First-principles data

Calculations on CoPt3Ti4Si8 (space group Pm, No. 6) with optB88-vdW yield a density of states N(E) averaged over approximately E_F ± 0.4 eV of 0.631 states/eV per atom.
Calculations on Al (space group Fm-3m) with PBE yield a transverse elastic wave velocity in the polycrystal of 3.648 km/s and a Θ_D (elastic) of 479.0 K. In experiments on it, the transverse speed of sound is 3040 m/s (298 K, rolled) and the Debye temperature is 420 K (cubic).
Calculations on cubic AlF3 (biaxial ε_∥ = +1%, (001) plane) with r²SCAN+D3(BJ) yield a m_e* of 0.55 m0.
Calculations on FeB2N3 (space group R32, No. 155) (ferromagnetic) with HSE06 yield a net spin moment of 0.17 Bohr magnetons per atom.
With PBE, we obtain for TiO2 (space group Fd-3m, No. 227) (at 3 GPa) (remark: doubtful) a harmonic mean of the directional hole effective masses of 1.309 m0. As measured, TiO2 (anatase, I41/amd) at ambient pressure has a hole mass of 0.8 m_e (298 K).
With LDA, we obtain for PtMn (space group P4/mmm) (remark: not the ground state; doubtful: it relaxed to a cell whose proportions differ from the given one's by over 8%) an E_f of -0.07 eV per atom.
Calculations on cubic ZrPbO3 with PBEsol yield a cell volume per atom of 14.1 Å3/atom. In experiments on ZrPbO3 (Pbam), the volume is 14.25 Å³/atom (300 K, diffraction).
With PBE, we obtain for TaBiScKO6 (space group P4mm, No. 99) a m_e* of 0.56 m0.
With PBEsol, we obtain for SnAl2Ga2O8 (space group C2/m, No. 12) ((001) in-plane biaxial strain of +2%, no out-of-plane cell relaxation) a m_e* of 0.30 m0.
Calculations on elpasolite LaLiCs2Cl6 (strained +0.75% in shear between [001] and [110]) with PBEsol (remark: doubtful) yield a harmonic mean of the directional hole effective masses of 1.770 m0.
With PBEsol, we obtain for Cu2LiNaSe2 (space group Immm, No. 71) an E_f of -0.47 eV per atom.
Calculations on ordered Sn0.25Si0.75 (space group P-4m2, No. 115) (lattice fixed to that of GeSi3) with LDA (remark: doubtful) yield a density of states N(E) averaged over approximately E_F ± 0.2 eV of 0.035 states/eV per atom.
With PBE+rVV10L, we obtain for a 2D form of CrSe2 a density of states N(E) averaged over approximately E_F ± 0.2 eV of 0.781 states/eV per atom, a spin polarization near the Fermi level of 85.19 % and a max. atomic spin moment m_s of 2.491 μ_B.
Calculations on Ga3Ti (space group Pm-3m, No. 221) (lattice fixed to that of ScGa3) with PBEsol (remark: without LO-TO splitting) yield a maximum zone-center phonon frequency (no LO-TO splitting) of 207 cm⁻¹.
With LDA, we obtain for SnLi8O6 (space group P6_3cm, No. 185) a m_e* of 0.61 m0.
With r²SCAN, we obtain for ordered Sn0.5Si0.5O2 (space group P2, No. 3) a static ε_r of 6.8.
Calculations on CdPTe3 (space group C2/m, No. 12) ((001) in-plane biaxial strain of -4.5%, no out-of-plane cell relaxation) with PBE+D3(BJ) yield an average nearest-neighbor distance of 2.508 angstrom, a d_min(Cd–first shell) of 2.943 angstrom and a first-shell Cd bond distance (max.) of 2.948 angstrom.
Calculations on TiS2 (space group P-3m1, No. 164) with PBE+D3(BJ) yield an average v_F of 3.351 10⁵ m/s.
Calculations on a 2D form of SnNbTe4 with WC yield a density of states N(E) averaged over approximately E_F ± 0.2 eV of 0.347 states/eV per atom.
Calculations on monoclinic WO3 (space group P2_1/c, No. 14) ((001) in-plane biaxial strain of +2%, no out-of-plane cell relaxation) with PBEsol yield a strain energy E_s of 5.629 meV per atom and an average in-plane stress (tensile positive) of 4.345 GPa.
With RPBE+D3, we obtain for ordered InP0.5As0.5 (space group Pm, No. 6) a calculated band gap of 0.24 eV.
With PBE+D3(BJ), we obtain for ReSnS2Se2 (space group P3m1, No. 156) (under uniaxial strain of -3% in the [11-20] direction) a cell volume per atom of 20.8 Å3/atom.
With MS2, we obtain for RuFe (space group P4/nmm, No. 129) a net spin moment of 1.12 Bohr magnetons per atom.
With PBEsol, we obtain for InGaAlAs3 (space group P3m1) a C33 of 130.4 GPa, a C44 of 30.83 GPa, a ν_H of 0.270, a Vickers hardness predicted by an empirical model of 5.297 GPa, a speed of sound (longitudinal, polycrystalline) of 4.760 km/s and a transverse elastic wave velocity in the polycrystal of 2.671 km/s.
Calculations on ordered WS1.5Se0.5 (space group P3m1, No. 156) (at 1.5 GPa) with PBE+D3(BJ) yield an a of 3.171 angstrom, a length of lattice vector c of 12.09 angstrom, a mass per unit volume of 8.567 g/cm3, an average nearest-neighbor distance of 2.425 angstrom, a d_min(W–first shell) of 2.401 angstrom and a first-shell W bond distance (max.) of 2.522 angstrom.
Calculations on Nb2AgNaO6 (space group R3, No. 146) with AM05 yield a m_e* of 0.97 m0.
With PBE, we obtain for a 2D form of MoSeTe (+1.5% in-plane biaxial strain) (remark: doubtful) a density of states N(E) averaged over approximately E_F ± 0.2 eV of 0.206 states/eV per atom.
Calculations on Sn3In2Ag2Au3 (space group Pm, No. 6) with MS2 yield a calculated band gap of 0.00 eV.
With PBEsol, we obtain for a 2D form of ordered NbSe0.5Te1.5 (uniaxial Δa/a_0 = +1.6% at fixed transverse dimensions, with a the shortest lattice vector) an E_vac − E_F of 5.16 eV.
Calculations on TiLi2SiO5 (space group P4/nmm, No. 129) (biaxial ε_∥ = -0.75%, (001) plane) with PBEsol yield a cell volume per atom of 10.0 Å3/atom.
With PBEsol, we obtain for zinc-blende CdS (at 4 GPa) a m_e* of 0.12 m0. In experiments on CdS (P63mc) at ambient pressure, the electron mass is 0.2 m_e (300 K).
Calculations on L12 Ga3Lu (under uniaxial strain of +3% in the [111] direction) with optB88-vdW yield a cell volume per atom of 19.0 Å3/atom. Experiment gives unstrained Ga3Lu (Pm-3m) a volume of 18.11 Å³/atom (diffraction).